PET-OMat-S (machine-learned potential) predicts that CoAg2Al [P3m1] (+0.75% uniaxial strain along [11-20]) has a cell volume per atom of 15 Å3/atom. r2SCAN meta-GGA gives InBAs2 [R3m, No. 160] a cell volume per atom of 21 Å3/atom. DFT-LDA gives ordered Zr0.5Ti0.5S2 [P21/m, No. 11] a cell volume per atom of 18 Å3/atom. PW91 predicts that Pb5CdTe6 [C2/m, No. 12] has a cell volume per atom of 34 Å3/atom. r2SCAN meta-GGA gives cubic RbPbBr3 [Pm-3m] (at 2 GPa) a cell volume per atom of 38 Å3/atom. DFT (PBEsol) gives HfRuN2 [P-6m2, No. 187] a cell volume per atom of 11 Å3/atom. DFT-LDA predicts that YScGaN3 [P3m1, No. 156] has a cell volume per atom of 11 Å3/atom. PET-OMat-S (machine-learned potential) predicts that WMo2N3 [P-6m2, No. 187] (-1% biaxial strain in the (11-20) plane) has a cell volume per atom of 10 Å3/atom. As measured, unstrained SiC (F-43m) has a volume of 10.35 Å³/atom (diffraction). DFT (PBE) predicts that 3C-SiC [F-43m] (+2% biaxial strain in the (001) plane) has a cell volume per atom of 11 Å3/atom. DFT-LDA predicts that PtReS4 [P2/m, No. 10] has a cell volume per atom of 17 Å3/atom. DFT (PBE) predicts that YGaAlN3 [Cc, No. 9] has a cell volume per atom of 13 Å3/atom. vdW-DF-cx predicts that ordered Mg0.5Zn0.5O [P4/mmm, No. 123] has a cell volume per atom of 10 Å3/atom. DFT-LDA gives ordered YIn0.5Ga0.5O3 [P-6m2, No. 187] a cell volume per atom of 13 Å3/atom. DFT (PBE) predicts that In5ScN6 [Pmm2] has a cell volume per atom of 16 Å3/atom. DFT (PBEsol) predicts that Ca2Ni6P5 [I4/mmm, No. 139] (+3% uniaxial strain along [001]) has a cell volume per atom of 13 Å3/atom. DFT-LDA gives ordered In0.5Ga0.5AlO3 [R3, No. 146] (-1.2% biaxial strain in the (10-10) plane) a cell volume per atom of 9 Å3/atom. DFT (PBE) gives MoWO6 [P4mm] (-0.8% biaxial strain in the (001) plane) a cell volume per atom of 14 Å3/atom. When unstrained AlAs (F-43m) is measured, the volume is 22.67 Å³/atom (diffraction). AM05 gives WZ AlAs (-3% biaxial strain in the (10-10) plane) a cell volume per atom of 22 Å3/atom. In the lab, SiO2 (P3121) shows a volume of 12.58 Å³/atom (diffraction). SevenNet-l3i5 (machine-learned potential) predicts that SiO2 [I41/amd, No. 141] has a cell volume per atom of 9 Å3/atom. DFT (PBEsol) gives ordered In0.75Al0.25As [Pmmm, No. 47] a cell volume per atom of 22 Å3/atom. DFT (PBEsol) predicts that ordered Co3As0.5P0.5 [C2, No. 5] (-1% biaxial strain in the (010) plane) has a cell volume per atom of 11 Å3/atom. DFT (PBEsol) predicts that Ga4PbSi [R3m, No. 160] (-2% uniaxial strain along [0001]) has a cell volume per atom of 21 Å3/atom. rigid-ion Morse (force field) gives ordered SrZr0.5Ti0.5O3 [P4/mmm, No. 123] (P4/mmm order with 33% unlike pairs) a cell volume per atom of 13 Å3/atom. In experiments on GeHfO4 (I41/a), the volume is 10.34 Å³/atom (diffraction). SevenNet-0 (machine-learned potential) gives GeHfO4 [P-3m1, No. 164] (P3m1 order with 38% unlike pairs) a cell volume per atom of 26 Å3/atom.